Calculated properties

DFT-r2SCAN gives ordered PbS0.2Se0.4Te0.4 (C2/m, no. 12) an energy of formation of -0.60 eV per atom. When undoped TeO3 (VF3-type rhombohedral (phase I, beta-TeO3), R-3c) is measured, the band gap is 3.25 eV (powder). DFT-HSE06 gives Rh substituting for Te in TeO3 (R-3c) (1 in 8) a theoretical widest gap near the Fermi level of 1.522 eV, a theoretical gap between filled and empty levels of 1.522 eV, a net spin moment of the cell of 3 μB and a largest spin moment on one atom of 1.278 μB. HISS gives a neutral missing Ti atom in HfWTi2O8 (C222, no. 21) (simulation box of 36 atoms) a net spin moment of the cell of 2 μB and a largest spin moment on one atom of 0.712 μB. DFT-PBEsol predicts that Ag3I2ClBr6 (C2/m, no. 12) (remark: doubtful: the gap is so narrow that the bands may be inverted) has a hole mass (harmonic mean over directions) of 0.982 m_e. DFT-r2SCAN gives Ba2LaAu (P4mm, no. 99) a lattice constant a of 3.979 Å, a lattice constant c of 10.82 Å, a density of 5.918 g/cm³, a mean distance to the nearest neighbour of 3.454 Å and a shortest distance between two atoms of 3.141 Å. DFT (LDA) predicts that NiTeS2 (R-3m, no. 166) has a density of states within about 0.4 eV of the Fermi level of 0.702 states/eV per atom. DFT-r2SCAN gives the (001) surface of Mn (Cmcm) (13.1 Å film) (remark: doubtful) a density of states within about 0.2 eV of the Fermi level of 1.285 states/eV per atom. DFT-HSE06 predicts that IST (In3SbTe2) (Immm, no. 71) (remark: doubtful: it includes the strain energy of another functional's geometry) has an energy of formation of -0.27 eV per atom. DFT-PBEsol predicts that CrRh5 (Cmmm) has a bulk modulus of 282 GPa. DFT-PBEsol predicts that the (001) face of Y2HfO5 (Cmcm, no. 63) (10.8 Å thick film) has an ionization potential of 4.43 eV. HISS predicts that the (10-10) face of Hf6VAs2 (P-62m, no. 189) (6.4 Å thick film) (remark: doubtful: it includes the strain energy of another functional's geometry) has a surface energy of 1.62 J/m². DFT (LDA) predicts that the (10-11) face of ZrTa2Ir2Ga2 (R-3m, no. 166) (7.4 Å thick film) (remark: doubtful: it includes the strain energy of another functional's geometry) has a surface energy of 2.60 J/m². HSEsol gives a Ru substitutional on Fe in NbFeSe2 (P2_1/c, no. 14) (site fraction 1/8) a net spin moment of the cell of 15.22 μB and a largest spin moment on one atom of 3.174 μB. DFT-r2SCAN predicts that the (0001) face of Fe6Ga (R-3m, no. 166) (17.1 Å thick film) has a mean distance to the nearest neighbour of 2.441 Å, a distance between the film's outermost nuclei of 16.53 Å and a shortest distance between two atoms of 2.404 Å. DFT-PBEsol predicts that a Cd substitutional on vanadium in Mg2VO4 (Fd-3m, no. 227) (site fraction 1/4) has a density of states within about 0.4 eV of the Fermi level of 0.237 states/eV per atom, a spin polarisation near the Fermi level of 69.18 %, a net spin moment of the cell of 1 μB and a largest spin moment on one atom of 0.398 μB. DFT-r2SCAN gives the (0001) face of Pt3Al2 (P6_3/mmc, no. 194) (19.4 Å thick film) a mean distance to the nearest neighbour of 2.541 Å, a distance between the film's outermost nuclei of 17.09 Å and a shortest distance between two atoms of 2.471 Å. DFT-HSE06 predicts that ordered Hf1.5Zr0.5BiP (P3m1, no. 156) has a density of states within about 0.4 eV of the Fermi level of 0.241 states/eV per atom. DFT-r2SCAN gives neutral Ti on the Zr site in ordered Zr0.4Ti0.6N (Immm, no. 71) (50-atom host supercell, chemical potentials taken from the elemental phases) a defect formation energy of -0.12 eV. vdW-DF3-opt2 predicts that ZnGeSbAs (I2_12_12_1, no. 24) has an energy of formation of -0.03 eV per atom. DFT-r2SCAN gives the (110) surface of B2 ScZn (Pm-3m) (9.3 Å film) a mean distance to the nearest neighbour of 2.863 Å, a distance between the film's outermost nuclei of 7.145 Å and a shortest distance between two atoms of 2.855 Å. HSE12s gives TaNb4Fe (C2/m) a density of states within about 0.4 eV of the Fermi level of 0.849 states/eV per atom, a spin polarisation near the Fermi level of -1.73 % and a largest spin moment on one atom of 3.433 μB. DFT-r2SCAN predicts that the (11-20) face of Sr2BiI (R-3m, no. 166) (9.7 Å thick film) has a surface energy of 0.54 J/m². HISS predicts that the (11-20) face of BaReF6 (R-3m, no. 166) (3.7 Å thick film) has a net moment of 0.38 μB per atom. DFT-r2SCAN gives a neutral missing Ga atom in ZnGa2SnN4 (Pmm2, no. 25) (simulation box of 32 atoms) a net spin moment of the cell of 2.909 μB and a largest spin moment on one atom of 0.715 μB. BEEF-vdW gives Al substituting for Si (next to 5 Hf, 3 Pd and 1 Si) in Hf2PdSi2 (C2/m) (1 in 12) a density of states within about 0.4 eV of the Fermi level of 0.431 states/eV per atom. DFT-r2SCAN predicts that a Pt substitutional on Ni in PdNi2Se2 (C2/m, no. 12) (site fraction 1/16) has a lattice constant a of 11.97 Å, a lattice constant b of 10.51 Å, a lattice constant c of 5.687 Å, a mean distance from the doped site to its 9 nearest neighbours of 2.673 Å and a change in volume per atom of 1.103 %. DFT-r2SCAN predicts that the (110) face of PtNi5 (P4/mmm, no. 123) (7.3 Å thick film) has a density of states within about 0.2 eV of the Fermi level of 1.206 states/eV per atom, a spin polarisation near the Fermi level of -71.97 % and a largest spin moment on one atom of 0.946 μB. r2SCAN+SOC predicts that neutral Au on the In site in Au8CuIn2 (Immm, no. 71) (simulation box of 33 atoms) has a density of states within about 0.4 eV of the Fermi level of 0.310 states/eV per atom. DFT (LDA) gives the (0001) face of Ni3Cu2Al (P-3m1, no. 164) (18.5 Å thick film) a work function of 5.07 eV. DFT-PBEsol predicts that the (10-10) face of TiCu2 (P6/mmm, no. 191) (3.6 Å thick film) has a work function of 4.91 eV. DFT-PBEsol gives a neutral missing Nb atom in Nb2VW (P4/mmm, no. 123) (32-atom host supercell, chemical potentials taken from the elemental phases) (remark: not the ground state; doubtful) a defect formation energy of 4.06 eV. DFT-r2SCAN gives the (110) face of MnCu3Al4 (P4/mmm, no. 123) (10.3 Å thick film) a work function of 4.53 eV.